{"compound": "h-boron nitride", "space_group": "P6_3/mmc", "system": "-0.5% biaxial strain in the (0001) plane", "method": "r2SCAN+rVV10", "energy relative to the unstrained cell [meV/atom]": 1.722, "mean in-plane stress, positive in tension [GPa]": -5.803}
{"compound": "Cd4BeTe5", "space_group": "R3m", "method": "AM05", "mean electron effective mass [electron masses]": 0.09}
{"compound": "wurtzite boron phosphide", "space_group": "P6_3mc", "method": "PET-MAD-S 1.6 (machine-learned potential)", "bulk modulus [GPa]": 168, "measured": "BP (F-43m): bulk modulus 173 GPa"}
{"compound": "Ca2ZnN2", "space_group": "I4/mmm", "system": "+1.2% uniaxial strain along [110]", "method": "PET-MAD-S 1.6 (machine-learned potential)", "energy relative to the unstrained cell [meV/atom]": 0.914, "uniaxial stress, positive in tension [GPa]": 1.512}
{"compound": "SiO2 (silica)", "space_group": "P6_222", "method": "HSE06@PBE", "computed band gap [eV]": 7.4, "measured": "SiO2 (phase not stated): band gap 8.8 eV"}
{"compound": "YCuF2Cl2", "space_group": "P4mm", "method": "vdW-DF-cx", "computed band gap [eV]": 1.2}
{"compound": "Ca2ZrTiO6", "space_group": "P4/mmm", "method": "rigid-ion Morse (force field)", "remark": "without LO-TO splitting", "highest zone-center phonon frequency [cm⁻¹]": 1025}
{"compound": "NiMo2", "space_group": "I4/mmm", "system": "on the lattice of TiMo2", "method": "DFT-PBE", "computed band gap [eV]": 0.0}
{"compound": "CaCu3V4O12", "space_group": "Im-3", "method": "DFT-PBE", "density of states within about 0.4 eV of the Fermi level [states/eV per atom]": 0.372, "largest spin moment on one atom [μB]": 0.386}
{"compound": "V6Zn2CSe", "space_group": "P4/mmm", "method": "MACE-MPA-0 (machine-learned potential)", "elastic constant C11 [GPa]": 318.6, "elastic constant C12 [GPa]": 12.47, "elastic constant C13 [GPa]": 26.18, "elastic constant C33 [GPa]": 328.3, "elastic constant C44 [GPa]": -58.28}
{"compound": "rutile GeO2", "space_group": "P42/mnm", "method": "DFT-PBE", "remark": "doubtful", "elastic constant C12 [GPa]": 139.5, "measured": "C12 188.2 GPa (single crystal, ultrasonics)"}
{"compound": "SnSi3Ge4", "space_group": "Pmm2", "system": "+1% biaxial strain in the (001) plane", "method": "GFN1-xTB (tight binding)", "lowest optical phonon at the zone centre (negative if imaginary) [cm⁻¹]": 49.05}
{"compound": "ferroelectric LiNbO3", "space_group": "R3c", "system": "+0.5% uniaxial strain along [1-100]", "method": "DFT-PBE", "hole mass (harmonic mean over directions) [m_e]": 1.974, "energy relative to the unstrained cell [meV/atom]": 0.085, "uniaxial stress, positive in tension [GPa]": 0.750}
{"compound": "NaAuSe", "space_group": "Cmme", "method": "SevenNet-l3i5 (machine-learned potential)", "formation energy [eV per atom]": -0.5}
{"compound": "Pb2ZrTiO6", "space_group": "Pmm2", "method": "DFT-PBE", "formation energy [eV per atom]": -2.4}
{"compound": "Zn4SSe2Te", "space_group": "P3m1", "system": "+2.4% biaxial strain in the (0001) plane", "method": "Stillinger-Weber (force field)", "volume [Å³ per atom]": 24}
{"compound": "Ti4Nb2C3N3", "space_group": "Pm", "system": "+1.6% biaxial strain in the (001) plane, other dimensions held", "method": "MS2", "density of states within about 0.4 eV of the Fermi level [states/eV per atom]": 0.329}
{"compound": "Li9P2N", "space_group": "R-3m", "system": "-1.5% biaxial strain in the (10-10) plane", "method": "HSE06@PBE", "computed smallest direct gap [eV]": 2.323}
{"compound": "Nb2AsP", "space_group": "Imm2", "system": "+1% biaxial strain in the (001) plane", "method": "PET-MAD-S 1.6 (machine-learned potential)", "energy relative to the unstrained cell [meV/atom]": 2.977, "mean in-plane stress, positive in tension [GPa]": 2.824}
{"compound": "Cs4HfSnCl12", "space_group": "R-3m", "method": "DFT (LDA)", "volume [Å³ per atom]": 27}
{"compound": "Ba3PdCrO6", "space_group": "C2/c", "method": "PBE+U", "formation energy [eV per atom]": -2.4}
{"compound": "K2SnGeCl6", "space_group": "Pm", "system": "-1.5% biaxial strain in the (100) plane", "method": "DFT (r2SCAN)", "lattice constant a [Å]": 5.744, "lattice constant b [Å]": 6.871, "lattice constant c [Å]": 7.726, "density [g/cm³]": 2.723, "mean distance to the nearest neighbour [Å]": 2.573, "shortest distance from Cl to its first shell of neighbours [Å]": 2.314}
{"compound": "Ta2VCN2", "space_group": "Pm", "method": "DFT (r2SCAN)", "formation energy [eV per atom]": -0.9}
{"compound": "TiSSe", "system": "atomically thin sheet, on the lattice of HfSSe", "method": "DFT-PBEsol", "mean distance to the nearest neighbour [Å]": 2.458, "height between the outermost atoms [Å]": 2.943, "mean distance from the Ti site to its 6 nearest neighbours [Å]": 2.520}